Crystal  Space group  Case  Theory  Remark  Result  expt.
Sc2Ag6As4O15N  Cm  -  HSE06 hybrid DFT  -  computed width of the largest electronic gap close to EF 1.958 eV; computed HOMO-LUMO energy gap ΔEHL 1.958 eV; maximum atom-resolved spin moment 0.654 μB  -
kesterite-type SnZnCu2Se4  -  -  HSE06 hybrid DFT  -  computed width of the largest electronic gap close to EF 0.876 eV; computed HOMO-LUMO energy gap ΔEHL 0.876 eV  band gap = 1.0 eV (kesterite, approximate value)
cation-ordered rock-salt NbLi3O4  -  -  GW (G₀W₀@r2SCAN)  -  computed width of the largest electronic gap close to EF 6.180 eV; computed HOMO-LUMO energy gap ΔEHL 6.180 eV  -
Ga2GeO5  Pnnm, #58  Cd dopant on a Ga site (CdGa) (6-fold site), 1 in 8  r2SCAN meta-GGA  doubtful  computed width of the largest electronic gap close to EF 2.551 eV  -
Cd3ZnSe4  Pmm2  -  DFT (PBEsol)  -  computed width of the largest electronic gap close to EF 0.579 eV; computed HOMO-LUMO energy gap ΔEHL 0.579 eV  -
Cs2Te3  Immm  neutral Cs vacancy, 35-atom cell  DFT-LDA  -  computed width of the largest electronic gap close to EF 0.467 eV; computed HOMO-LUMO energy gap ΔEHL 0.000 eV  -
chalcopyrite AlAgS2  I-42d, #122  Fe dopant on an Al site (FeAl), 10% Fe  DFT (PBEsol)  doubtful  computed width of the largest electronic gap close to EF 0.427 eV  undoped AlAgS2 (chalcopyrite, I-42d): band gap = 3.13 eV
Cd5Se4Te  I-4  neutral Te interstitial, 30-atom cell  HSE06 hybrid DFT  -  computed width of the largest electronic gap close to EF 1.175 eV; computed HOMO-LUMO energy gap ΔEHL 1.175 eV  CdSe0.8Te0.2 (alloy, P63mc): band gap = 1.56 eV (film, optical absorption)
ReCs3O5  Cmcm, #63  -  DD-r2SCANH  -  computed width of the largest electronic gap close to EF 5.813 eV; computed HOMO-LUMO energy gap ΔEHL 5.813 eV  -
Sn3Ge3Se5Te  P3m1, #156  neutral Ge on the Sn site (GeSn) (site 2 of 3), 36-atom cell  r2SCAN meta-GGA  -  computed width of the largest electronic gap close to EF 0.419 eV; computed HOMO-LUMO energy gap ΔEHL 0.419 eV  -
Cu2CdGeTe4  I-42m  Au substituting for Cu, 1 in 8  HSE06 hybrid DFT  doubtful  computed width of the largest electronic gap close to EF 0.576 eV  -
HgCu2SiS2Se2  Fmm2, #42  -  DD-r2SCANH  -  computed width of the largest electronic gap close to EF 1.198 eV; computed HOMO-LUMO energy gap ΔEHL 1.198 eV  -